DFT results

[r2SCAN+rVV10] rhombohedral K2Sb (space group R-3m): cell volume per atom = 40 Å3/atom
[r2SCAN+rVV10] MnTlAs (space group P4/nmm): cell volume per atom = 24 Å3/atom
[r²SCAN] tetragonal K2Na4S3 (space group I4/mmm): cell volume per atom = 25 Å3/atom
[r²SCAN] tetragonal Ni2GaAl2Si (space group P-4m2): cell volume per atom = 14 Å3/atom
[r2SCANh] triclinic Li4Ni3FeO8 (space group P-1): cell volume per atom = 8 Å3/atom
[r²SCAN] ReO3 (space group P6322): cell volume per atom = 11 Å3/atom [experimental value: ReO3 (Pm-3m): volume 13.02 Å³/atom (diffraction)]
[GGA-PBEsol] TaH (space group P3121): cell volume per atom = 10 Å3/atom
[r²SCAN] orthorhombic Na2PtS2 (space group Cmc21): cell volume per atom = 20 Å3/atom
[r²SCAN] rhombohedral Tc4PH3 (space group R3m): cell volume per atom = 9 Å3/atom
[r²SCAN] NaAsF6 (space group Fm-3m): cell volume per atom = 16 Å3/atom
[r2SCAN+U+rVV10] trigonal CdMn2Br6 (space group P-31m): cell volume per atom = 28 Å3/atom
[r²SCAN] tetragonal KLiZnTe2 (space group I-4m2): cell volume per atom = 29 Å3/atom